DFT results

Compound, Space group, Case, Method, Remark, Result, measured
monoclinic ordered Sn0.45Ge0.15Si0.4, "C2, No. 5", -, BLYP, -, computed electronic band gap 0.0 eV, -
tetragonal CIN, "P4/nmm, No. 129", -, PET-MAD-S 1.6+D3(BJ) (machine-learned potential), without LO-TO splitting, highest phonon wavenumber at q = 0 (without LO–TO splitting) 2147 cm⁻¹, "CIN (R3m): highest zone-centre phonon = 2172 cm⁻¹ (78 K, Raman)"
rhombohedral Sc2InN, "R-3m, No. 166", -, AM05, -, mean density of states in a window of roughly ±0.2 eV centred on EF 0.528 states/eV per atom; average Fermi velocity 4.429 10⁵ m/s, -
orthorhombic LiAgNaTaTe4, "P222, No. 16", on the lattice of LiAgCuTaTe4, LDA, -, computed electronic band gap 0.6 eV, -